SrRh3Pb5 (space group P6/mmm)
functional: DFT (r2SCAN)
cell volume per atom: 26.1 Å³/atom

LiGeBO4 (space group P63)
functional: r2SCAN+rVV10
cell volume per atom: 13.3 Å³/atom
lab value: LiGeBO4 (Fmm2): volume 9.97 Å³/atom (diffraction)

TbNi2Si6 (space group Cmcm)
functional: DFT (r2SCAN)
cell volume per atom: 15.3 Å³/atom

zirconium aluminum carbide (Zr2Al4C5) (space group R-3m)
functional: r2SCAN+rVV10
cell volume per atom: 12.0 Å³/atom
lab value: Zr2Al4C5 (R3m): volume 11.86 Å³/atom (diffraction)